First-principles data

ordered Si₀.₅Ge₀.₅ [Pmma], -0.5% (001) biaxial strain
functional: GFN1-xTB (tight binding)
lowest zone-center optical phonon frequency (negative if imaginary): 82.65 cm-1

CaInAs [P6₃/mmc]
functional: PET-MAD-S 1.6 (machine-learned potential)
E_f: -0.5 eV per atom

MgHfO3 [P4mm]
functional: DFT-PBEsol
remark: doubtful: the cell is unstable against strain in DFT
C11: 223.8 GPa
C12: 29.57 GPa
C13: 96.41 GPa
C33: 120.1 GPa
C44: -90.29 GPa

TaMo₃ [P4/mmm], lattice parameters set to WMo₃ values
functional: DFT-PBE
density of states within about 0.2 eV of the Fermi energy: 0.486 states/eV per atom

Mn2Sn4O9F2 [C2/m]
functional: DFT-r2SCAN
total magnetic moment per atom: 0.6 μ_B/atom

willemite-II silicon nitride [I-43d]
functional: DFT-PBE
remark: doubtful: it includes the strain energy of another functional's geometry
E_f: -0.9 eV per atom
experimental value: Si3N4 (β, P63): formation enthalpy = -827.8 kJ/mol

strontium zirconate [Imma], shear strain of +2.4% between the [010] and [001] directions
functional: rigid-ion Morse (force field)
total energy per atom referenced to zero strain: 1.766 meV per atom
shear component of the stress tensor: 1.669 GPa

ilmenite-type magnesium metastannate
functional: DFT-PBE
average volume per atom: 12 Å³/atom

BaSrZr2O6 [Amm2], -1% biaxial strain in the (001) plane
functional: rigid-ion Morse (force field)
remark: doubtful
total energy per atom referenced to zero strain: 3.169 meV per atom
avg. in-plane stress (+ = tension): -3.550 GPa

L10 AuCu
functional: PET-OMat-S (machine-learned potential)
E_f: -0.1 eV per atom
experimental value: formation enthalpy = -18 kJ/mol (at 320 K, by liquid tin solution calorimetry)

MnCo₂Ni [P4mm]
functional: DFT-PBE
density of states within about 0.2 eV of the Fermi energy: 1.420 states/eV per atom
average Fermi velocity: 2.064 10⁵ m/s
spin polarization ratio near the Fermi energy: 6.58 %
maximum site-projected spin moment: 1.719 μB
direction-averaged ωp: 4.448 eV
free-carrier plasma energy in the ab plane: 4.785 eV

Cs₂FeGaS₄ [C2], +3% biaxial strain parallel to (001), zero out-of-plane strain
functional: SevenNet-l3i5 (machine-learned potential)
total energy per atom referenced to zero strain: 4.574 meV per atom
avg. in-plane stress (+ = tension): 0.695 GPa

rhodium aluminide [R-3m], lattice parameters set to CoAl values
functional: DFT-PBEsol
density of states within about 0.2 eV of the Fermi energy: 0.541 states/eV per atom
average Fermi velocity: 6.552 10⁵ m/s
GH: 128.1 GPa
VRH-averaged elastic modulus E: 342.8 GPa
C11: 557.7 GPa
C12: 205.2 GPa

Sn5Ge7Si4 [P3m1]
functional: DFT-PBE
theoretical band gap Eg: 0.0 eV

InGa3Te4 [P3m1], -2% biaxial strain in the (0001) plane
functional: PBE+D3(BJ)
a: 4.042 Å
cell parameter along the c axis: 17.09 Å
density ρ: 5.730 g/cm3
average distance from each atom to its closest neighbor: 2.614 Å
shortest Ga nearest-neighbour distance: 2.445 Å
distance from gallium to the furthest atom in its first coordination sphere: 2.674 Å

HfCo₂ [Fd-3m], at 12 gigapascals
functional: DFT (LDA)
theoretical band gap Eg: 0.0 eV